Cu6Zn3Sn3Se4S8 in Cm by DFT (r2SCAN) => formation energy -0.54 eV/atom
SrY2O in R-3m by DFT (r2SCAN) => bulk modulus 47 GPa
rock-salt yttrium mononitride in Fm-3m by r2SCANh => calculated least direct gap 1.56 eV, calculated band gap with spin-orbit coupling 1.12 eV, density 5.84 g/cm³, energy above competing phases -343 meV/atom [measured: smallest direct gap = 1.45 eV (powder, optical absorption edge), band gap = 1.5 eV, density = 5.89 g/cm³ (X-ray density)]
Fe5Al2Si in I4/mmm by DFT (r2SCAN) => mean energy of a set of vacancies 0.83 eV
Ag3BiSe3 in R3c, temperature: 300, doping: 20 by scattering in proportion to the density of states in r2SCAN with spin-orbit coupling => Seebeck coefficient with 10²⁰ electrons per cm³ at 300 K, with scattering in proportion to the density of states -124 μV/K, Seebeck coefficient with 10²⁰ holes per cm³ at 300 K, with scattering in proportion to the density of states 28 μV/K
Y16InRu15O48 in P-1 by DFT (r2SCAN) => bulk modulus 201 GPa
Fe4Si in I4/m by DFT (r2SCAN) => volume 11.6 Å³/atom
Co3Pt5 in Cmmm, Ga in an interstitial position (Ga(i)) by DFT (r2SCAN) => change of the cell's net moment with one Ga atom added -0.36 μB
D022 titanium trialuminide(001) surface in I4/mmm by the study of adsorption in HSE06 (starting from r2SCAN's structures) => adsorption energy of H by HSE06 -0.89 eV
NdCo2Ga3 in Cmcm, (100) surface by DFT (r2SCAN) => adsorption energy of whole NH3 in r2SCAN -0.88 eV
Ca4CoO6 in R-3c by hybrid DFT (HSE06) => calculated band gap 2.93 eV
Ca7Sn3O2(010) surface in Cmmm by DFT (r2SCAN) (remark: on (010), N next to Ca and Sn, H to Sn) => energy of NH3's fragments side by side in r2SCAN -0.51 eV
Sr2Al2SiO7 in P21 by hybrid DFT (HSE06) => calculated band gap 6.02 eV [measured: Sr2Al2SiO7 (tetragonal, P-421m): optical gap = 5.72 eV (powder, host absorption edge, undoped, diffuse reflectance)]
BiMg2O4(110) surface in Fd-3m by DFT (r2SCAN) => surface energy 1.10 J/m2
RbYTe2(10-11) surface in P63/mmc by DFT (r2SCAN) => surface energy 0.42 J/m2
Al2Te4O11 in P21/c by hybrid DFT (HSE06) => calculated band gap 4.07 eV
Ba2ZnAs2 in Ibam, temperature: 300, doping: 20 by r2SCAN's bands with HSE06's correction to the gap (with spin-orbit coupling) => calculated band gap with spin-orbit coupling, negative for an overlap 1.12 eV
Ni7Pt3(110) surface in Pmm2 by DFT (r2SCAN) => work function 5.02 eV
SiS2 in P21/c by r2SCAN+rVV10 => calculated least direct gap 3.57 eV
CaB2C6(0001) surface in P6/mmm by DFT (r2SCAN) => work function 2.51 eV
Si2BAs in I-42d by DFT (r2SCAN) => electronic permittivity by r2SCAN 11.04
Sc6NiTe2 in P-62m by DFT (r2SCAN) => density 4.97 g/cm³, energy above competing phases -10 meV/atom, cohesive energy 4.45 eV/atom, states at Fermi level 1.08 per eV per atom
lead monoxide (PbO) in P4/nmm, non-spin-polarized by DFT (r2SCAN) => calculated band gap 1.84 eV [measured: PbO (tetragonal alpha-PbO, P4/nmm): band gap = 1.9 eV (optical measurement)]
LaRh3Zn2 in P6/mmm by DFT (r2SCAN) => shear modulus 61 GPa, Young's modulus 161 GPa
CaGeVO4 in Pnma by r2SCAN+U => shear modulus 48 GPa, Young's modulus 127 GPa
PrHgTl(11-21) surface in P-62m by RPBE => adsorption energy of C by RPBE 2.20 eV
cesium tetrabromoaluminate (CsAlBr4) in Pnma, (001) surface plane by band alignment in G0W0 (on r2SCAN's bands) (remark: about 0.9 eV less on a face of like energy; the crystal distorts in a learned potential) => ionisation energy by G0W0 9.55 eV, electron affinity by G0W0 at the most stable face 2.19 eV
Ag2CdSnSeS3 in Cm, Pt on Ag's site by the study of a defect (r2SCAN+rVV10, against HSE06's band edges) => defect's formation energy in mid-gap, under the growth that favours it 1.98 eV
AgCu7P8N16 in I-4 by DFT (r2SCAN) => Debye mean of the sound speeds 4.80 km/s, highest sound speed in any direction 8.41 km/s, lowest sound speed in any direction 3.69 km/s, acoustic impedance of a polycrystal 43.6 MRayl, least lattice thermal conductivity at 300 K by Cahill's model 1.49 W/(m K)
Ti2WGa in Fm-3m by DFT (r2SCAN) => formation energy -0.28 eV/atom
Sc6FeSb2 in P-62m by DFT (r2SCAN) => energy of the cheapest swap of two unlike atoms 1.40 eV
MgCdGe2As4 in I-4, Fe in an interstitial position (Fe(i)) by r2SCAN+rVV10, against HSE06's band edges => defect's donor level, below the conduction-band bottom 0.10 eV, defect's deepest level, from the nearer band edge 0.24 eV